Calculated properties

Ga4P2AsSb (Cm) | GFN1-xTB (tight binding) | volume: 24 Å³ per atom
HfSi₃O₈ (#160) | SevenNet-0 (machine-learned potential) | volume: 20 Å³ per atom
scheelite-type hafnium orthosilicate | DFT-PBE | volume: 10 Å³ per atom [experimental value: HfSiO4 (I41/amd): volume = 10.73 Å³/atom (diffraction)]
Sn7Ge (P-43m), +0.75% biaxial strain in the (110) plane | GFN1-xTB (tight binding) | volume: 33 Å³ per atom
yttrium(III) oxide (#11), +0.75% equibiaxial strain in (010) | DFT (LDA) | volume: 13 Å³ per atom [experimental value: unstrained Y2O3 (Ia-3): volume = 14.87 Å³/atom (diffraction)]
TaCu (#221), CsCl-type starting geometry | DFT-r2SCAN | volume: 15 Å³ per atom
ordered ZnS₀.₅Se₀.₅ (#156) | DFT-PBE | volume: 22 Å³ per atom
SrSi2 (P-3m1) | WC | volume: 23 Å³ per atom [experimental value: SrSi2 (P4332): volume = 23.26 Å³/atom (diffraction)]
In₂GaSb₃ (#156) | DFT-PBEsol | volume: 33 Å³ per atom
AgNi2Al3 (P2/m) | DFT-PBEsol | volume: 13 Å³ per atom
HfTi3C2N2 (Pmm2), +3% uniaxial strain along [010] | DFT-PBEsol | volume: 10 Å³ per atom
TiSn₂S₂Se₄ (#156), +2% strain applied along the [11-20] axis | PBE+D3(BJ) | volume: 23 Å³ per atom
Sr₂EuCu₈Pb₃ (#58) | PBE+U | volume: 21 Å³ per atom
HfGe₄SiN₈ (#12) | rev-vdW-DF2 | volume: 11 Å³ per atom
KBe2BO3F2 (R32), started as R32 | DFT-PBEsol | volume: 12 Å³ per atom [experimental value: volume = 11.78 Å³/atom (diffraction)]
BSbO₄ (#152) | MACE-MPA-0 (machine-learned potential) | volume: 12 Å³ per atom
AlBiFe₂O₆ (#146) | MACE-MPA-0 (machine-learned potential) | volume: 11 Å³ per atom
nickel antimonide (#194), initially wurtzite | TPSS | volume: 21 Å³ per atom
Li2TaNbO6 (C2) | DFT-PBEsol | volume: 12 Å³ per atom
ordered Cd₀.₅Hg₀.₅S (#160), +2.4% equibiaxial strain in (0001) | Stillinger-Weber (force field) | volume: 26 Å³ per atom
WMnO₄ (#65) | DFT-PBE | volume: 11 Å³ per atom [experimental value: WMnO4 (P2/c): volume = 11.58 Å³/atom (diffraction)]
ordered Sn₀.₅Ge₀.₅Se₂ (#164), +1.2% strain applied along the [0001] axis | DFT (LDA) | volume: 23 Å³ per atom
NaLaSn2O6 (I-42m), -1% biaxial strain in the (110) plane | MACE-MPA-0 (machine-learned potential) | volume: 13 Å³ per atom
ordered Ba₀.₅Sr₀.₅Au₅ (#191), -1.6% strain applied along the [0001] axis | PET-MAD-S 1.6 (machine-learned potential) | volume: 22 Å³ per atom